Simulation summary

| formula | symmetry | case | method | remark | calculated band-gap energy [eV] | observed |
|---|---|---|---|---|---|---|
| Bi2GeTe4 | I-4m2 | - | HSE06 hybrid DFT | - | 0.21 | Bi2GeTe4 (alloy, R-3m): band gap 0.18 eV (10 K, photon-energy-dependent ARPES) |
| cubic perovskite lead metastannate | Pm-3m | - | RS-DDH | - | 3.05 | PbSnO3 (Fd-3m): band gap 2.8 eV (powder, UV-vis diffuse reflectance) |
| Mn3Hg3Se2Te4 | P3m1 | - | HSE06 hybrid DFT | - | 0.00 | - |
| InNi3 | P63/mmc | external pressure of 8 GPa | HSE06 hybrid DFT | - | 0.00 | InNi3 (P63/mmc) at ambient pressure: band gap 0 eV (a metal, no gap) |
| IrCoLaAsP | C222 | - | HISS | - | 0.00 | - |
| SrCaAu2Pb2 | P-3m1 | on the lattice of SrCaAu2Sn2 | HSE06 hybrid DFT | - | 0.00 | - |
| Cd3MgSe4 | P-4m2 | - | HSE12 | - | 2.23 | - |
| TaW2N3 | R32 | - | HSE06 hybrid DFT | - | 0.00 | - |
| C14H24Pb2 | C2/m | - | HSE06+D3 | - | 5.47 | - |
| carbon | R-3m | uniaxial strain ε = +1% along [0001] | HSE12s | - | 0.00 | unstrained C (phase not stated): band gap 5.47 eV (indirect) |
| TaLiO2 | P63/mmc | - | HSE12 | - | 2.95 | - |
| Mn2MgCl6 | C2/m | - | CAM-B3LYP | not the ground state | 7.71 | - |
| LaSiNbO6 | P-31c | - | TM | - | 3.21 | - |
| Ag3Cu3Ga2 | Pmmm | - | DFT (PBEsol) | - | 0.00 | - |
| C7H5NS5 | P-1 | uniaxial strain ε = -1% along [100] | HISS | - | 1.94 | - |
| Mn2NdBaO5 | P4/mmm | - | PBEsol+SOC | - | 0.00 | - |
| GeSe2 | Fdd2 | +5.4% shear strain between [100] and [010] | SCAN+rVV10 | - | 1.72 | unstrained GeSe2 (amorphous, glass): optical gap 2.24 eV (approximate) |
| TiBa2GeO6 | P4/mmm | fixed Ba2ZrGeO6 cell | GW (G0W0 from HSE06) | - | 3.37 | - |
| Sn6S5 | C2/m | +1.6% uniaxial strain along [001], other dimensions held | DFT (PBEsol) | - | 0.00 | - |
| HfLaNO2 | I212121 | external pressure of 2.5 GPa | DFT (PBEsol) | - | 2.40 | HfLaNO2 (Pnma) at ambient pressure: band gap 3.35 eV |
| SiSSe | P21/c | uniaxial strain ε = +2% along [001] | HSE06+D3 | - | 3.83 | - |
| C4H3F2N | Pbca | - | DD-RSH-CAM | - | 6.78 | - |
| C10H8N2 | P21/c | - | DD-r²SCANH | - | 5.64 | - |
| Hg2PbS3 | Cc | - | r²SCAN0 | - | 2.55 | - |
| SnSi2O6 | C222 | P2 ordered phase, 33% dissimilar pairs | HSE06 hybrid DFT | doubtful: a label or description may not fit the structure that was computed | 4.57 | - |
| Ni8CoFe3 | Cmmm | (001) in-plane biaxial strain of +1% | HSE06 hybrid DFT | - | 0.00 | - |
| GaBAs2 | R3m | - | r²SCAN0 | - | 1.83 | - |
| L12 triuranium silicide | - | - | HSE06 hybrid DFT | - | 0.00 | U3Si (phase not stated): band gap 0 eV (metallic, no gap) |
| TaPt3 | Pm-3m | -1% biaxial strain in the (110) plane | LAK | - | 0.00 | - |
| PdIrBa2O6 | Fm-3m | - | PBEsol+DMFT | - | 0.00 | - |
| Mg4HgSe2Te3 | R3m | - | PBE0 | - | 2.22 | - |
| ZnNi3O7 | R-3 | (0001) in-plane biaxial strain of +2% | AM05 | - | 0.68 | - |